Calculated properties

KSbS2 in C2/c / DFT-r2SCAN / static dielectric constant κ 16.1
Al$_3$BP$_4$ in P-43m / DFT-r2SCAN / static dielectric constant κ 10.1
Hf$_2$GeSiO$_8$ in I-4 / DFT-PBEsol / static dielectric constant κ 16.1
cubic InAgCs₂Cl₆ / DFT-PBEsol (remark: doubtful) / static dielectric constant κ 10.0
ilmenite-type MgGeO3 in R-3 / DFT-PBEsol / static dielectric constant κ 10.7 [experiment: MgGeO3 (Pbca): static permittivity = 6.8 (polycrystal, microwave dielectric measurement)]
Ba$_2$HfPbO$_6$ in P4/mmm / DFT-PBEsol / static dielectric constant κ 38.6
Sc$_2$InGaO$_6$ in P-3m1 / DFT-PBEsol / static dielectric constant κ 26.0
SiGe5N8 in R-3m / DFT-PBEsol / static dielectric constant κ 14.9
Na6S5O in P31m / DFT-PBEsol (remark: doubtful) / static dielectric constant κ 8.7
InAlO$_3$ in R3m / DFT-PBEsol / static dielectric constant κ 10.2
ZrTiO$_4$ in I4$_1$/amd / DFT-PBE / static dielectric constant κ 25.9 [experiment: ZrTiO4 (disordered (high-temperature form), Pbcn): static permittivity = 42.4 (ceramic, at 8.3 GHz, 94% dense, quenched, cation-disordered)]
AlGaP$_2$ in P-4m2 / DFT-PBE / static dielectric constant κ 11.6
Cu$_3$NbSe$_3$S in R3m / DFT-PBE / static dielectric constant κ 7.4
GaAl$_2$P$_2$As in Imm2 / DFT-r2SCAN / static dielectric constant κ 10.5
Sn$_2$HfGeN$_4$ in Cm / DFT-PBEsol / static dielectric constant κ 23.1
SnPb$_2$Mg$_3$Se$_6$ in C2/m / DFT-PBE (remark: doubtful) / static dielectric constant κ 63.9
SiGeO$_4$ in C222$_1$ / DFT-PBE / static dielectric constant κ 4.8
Cd$_2$HgZnS$_4$ in Amm2 / DFT-PBEsol (remark: doubtful) / static dielectric constant κ 12.6
NaLiC$_2$ in Imm2 / DFT-r2SCAN / static dielectric constant κ 7.1
YNbO$_4$ in P2/c / DFT-PBEsol / static dielectric constant κ 17.2
Sn$_3$GeS$_8$ in I-42m / PBE+D3(BJ) (remark: doubtful) / static dielectric constant κ 11.1
antifluorite Na$_2$S in Fm-3m / DFT-PBEsol / static dielectric constant κ 6.7 [experiment: static permittivity = 5]
Ga$_5$P$_2$As$_3$ in Imm2 / DFT-PBEsol (remark: doubtful) / static dielectric constant κ 14.5
GaAlO$_3$ in R32 / DFT-PBEsol / static dielectric constant κ 12.7
rosiaite-type PbSb$_2$O$_6$ / DFT-PBE / static dielectric constant κ 17.5
NaLiMg$_2$V$_2$O$_8$ in Amm2 / DFT-PBE / static dielectric constant κ 12.2
LiMgVO4 in Cmcm / DFT-PBE / static dielectric constant κ 9.5 [experiment: static permittivity = 9.1 (microwave dielectric measurement)]
NaSbSeTe in R3m / DFT-PBEsol (remark: doubtful) / static dielectric constant κ 48.5
InGaO3 in R3c / DFT-PBE / static dielectric constant κ 16.2
Ga$_2$Al$_4$SbPAs$_4$ in C222 / DFT-PBE (remark: doubtful) / static dielectric constant κ 13.5
SrCa$_2$Ga$_3$Ge$_3$H$_3$ in R3 / DFT-PBEsol (remark: doubtful) / static dielectric constant κ 24.1
Li$_6$CdBr$_8$ in Fm-3m / DFT-PBEsol / static dielectric constant κ 12.5